First-principles data

Q: What does r²SCAN+U give for Ra2CeNbO6 (space group C2/m)?
A: The mean electron effective mass is 0.79 m_e.

Q: What does DFT-r2SCAN give for SrAgSbS3 (space group P21/m)?
A: The mean electron effective mass is 0.39 m_e.

Task: estimate the r²SCAN+rVV10 result for C26H22N4O2 (space group P-1).
Answer: mean electron effective mass 9.40 m_e

Q: What does r²SCAN+U+rVV10 give for RbMgVCl6 (space group C2)?
A: The mean electron effective mass is 12.00 m_e.

Q: What does r²SCAN+U+rVV10 give for Ba2CrCl6 (space group P2_1/c)?
A: The mean electron effective mass is 22.00 m_e.

Q: What does r²SCAN+rVV10 give for Bi2S3 (space group C2/m)?
A: The mean electron effective mass is 0.38 m_e.
Measurements on Bi2S3 (Pnma) find an electron mass of 0.76 m_e (polycrystal, 3.4e+19 carriers per cm³, 295 K).

Q: What does r²SCAN+U give for MgCrBO4 (space group Pnma)?
A: The mean electron effective mass is 8.20 m_e.

Q: What does DFT-r2SCAN give for CrOSe (space group C2/m)?
A: The mean electron effective mass is 1.60 m_e.